crystal & symmetry & functional & mean atomic volume [Å3/atom] & observed \\
\hline
PdS₂Cl₆ & P1̄ & r2SCAN+rVV10 & 24.9 & - \\
Sc₇Cl₁₀ & C2/m & r²SCAN & 24.6 & volume = 23.71 Å³/atom (diffraction) \\
CsLiSe2 & I4/mcm & r²SCAN & 33.0 & - \\
HfTiMo & Imma & PBE & 18.3 & - \\
Li₂SrEuF₆ & Fm3̄m & r²SCAN & 11.1 & - \\
ThMoTe₂O₉ & C2/c & r²SCAN & 15.0 & volume = 14.87 Å³/atom (293 K, diffraction) \\
Mn₆Ge₁₁O₂₈ & P1̄ & r2SCAN+U+rVV10 & 10.7 & - \\
Cs₂MnCl₅ & P4/mmm & r2SCAN+U & 33.9 & - \\